Simulation summary

At the OFR2 level, D022 Al3Nb shows an a of 3.826 angstrom and a length of lattice vector c of 8.557 angstrom. Measurements on Al3Nb (I4/mmm) find a = 3.841, c = 8.641 Å.
According to r2SCANh, ZnCs2Ge3Se8 (space group P212121, orthorhombic) has an a of 7.627 angstrom, a lattice parameter b of 13.141 angstrom and a length of lattice vector c of 17.763 angstrom. Experiment gives it a = 7.576, b = 12.619, c = 17.654 Å (293 K, diffraction, on the paper's own axes).
At the r2SCANh level, CoFe2O4 (space group Imma) shows a computed bandgap of 1.30 eV.
According to r2SCAN0, Ag2Gd (space group I4/mmm, tetragonal) has a formation enthalpy of -0.24 eV per atom.
According to MS2, SbAs (space group R3m) has an a of 4.053 angstrom and a length of lattice vector c of 10.566 angstrom. In experiments on it, a = 4.066, c = 10.889 Å (single crystal, 295 K, single-crystal X-ray diffraction).
At the r2SCAN+D3 level, AlSc2 (space group P63/mmc, hexagonal) shows a formation enthalpy of -0.38 eV per atom.
At the DFT-HSE06 level, KSb (space group P21/c, monoclinic) shows a formation enthalpy of -0.50 eV per atom. In the lab, it shows a formation enthalpy of -83 kJ/mol (298 K, thermochemical tables).
According to BEEF-vdW, half-Heusler SnPtTi (space group F-43m, cubic) has a volume of 20.4 Å³/atom. As measured, it has a volume of 19.48 Å³/atom (diffraction).
According to an optimally tuned hybrid with spin-orbit coupling, rocksalt SrTe (structure relaxed with r2SCAN+rVV10) has a computed min. direct gap of 3.74 eV. As measured, it has a smallest direct gap of 3.6 eV (optical spectroscopy).
At the vdW-DF3-opt2 level, Heusler AlZrNi2 shows a net spin moment of 0.00 μ_B/atom.
At the HSE06 with spin-orbit coupling level, MoNa3O4Cl (space group P4/nmm, tetragonal) (with r2SCAN cell and atomic positions) shows a computed bandgap of 5.88 eV.
According to r2SCAN0, tetragonal Mn2B has a net spin moment of 2.47 μ_B/atom.